Calculated properties

## tungsten(IV) sulfide (WS2) (R3m)
LDA results
mean atomic volume: 17.2 A^3/atom
expt.: volume 17.74 Å³/atom (diffraction)